crystal & space group & system & method & remark & result & experiment \\
\hline
tetragonal AgAlLaPb₂ & I-4m2 & using the LaAgGa₂Al cell parameters & PBEsol+D3 & - & computed E_gap 0.00 eV & - \\
tetragonal AuCsSe₂ & P4/mbm & at p = 2 GPa & r2SCAN & - & conduction-band effective mass 0.53 m0 & - \\
C10H14O4Pt & P-1 & - & PET-OMat-S+D3(BJ) (machine-learned potential) & - & volume 9.3 Å3/atom & volume = 9.54 Å³/atom (200 K, diffraction) \\
CoNi3Se4 & P-43m & - & LDA & - & formation energy per atom -0.29 eV per atom & - \\
Ag3Ni2F7 & I4/mmm & at 16 GPa & HSE06 & - & magnetic moment 0.33 Bohr magnetons per atom & - \\
tetragonal Au₆CrIn & P4/mmm & AFM, alternating (001) planes & PBEsol & - & magnetic moment 0.00 Bohr magnetons per atom & - \\
tetragonal Co₃Sn₂ & P4/mmm & - & optPBE-vdW & - & highest spin moment of any atom 1.697 Bohr magnetons & - \\
TaMo15 & Pm-3m & +1.5% biaxial strain in the (001) plane, other dimensions held & r2SCAN & - & average nearest-neighbor distance 2.754 Å; shortest bond length from Ta to its first coordination sphere 2.779 Å; distance from Ta to its farthest first-shell neighbor 2.779 Å & - \\
rhombohedral Al₂Ru₅ & R-3m & - & mBEEF & - & computed E_gap 0.00 eV & - \\
cubic Cl₆Cs₂Np & Fm-3m & - & r2SCAN & doubtful & bulk modulus B_0 11 GPa & - \\
C16H20S2 & P-1 & at 1 GPa & r2SCAN+D3(BJ) & - & volume 8.5 Å3/atom & - \\
tetragonal Br₅ClGeK₂ & I4mm & - & PET-OMat-S (machine-learned potential) & - & formation energy per atom -1.26 eV per atom & - \\
orthorhombic BaFeP₂Pt & F222 & -1.5% strain applied along the [110] axis & r2SCAN & - & electronic DOS in a window of about ±0.4 eV centered on the Fermi energy 0.569 states/eV per atom; highest spin moment of any atom 2.386 Bohr magnetons & - \\
trigonal S₄Se₂TiV₂ & P3m1 & - & rMS-RPBEl & doubtful: it includes the strain energy of another functional's geometry & formation energy per atom -0.79 eV per atom & - \\
cubic GeO₅Sr₃ & P-43m & - & LDA & - & computed E_gap 2.29 eV & - \\
hexagonal Bi₂Mn₆Ni & P-62m & biaxially strained by -3% in the (10-10) plane, cell otherwise fixed & optB88-vdW & - & computed E_gap 0.00 eV & - \\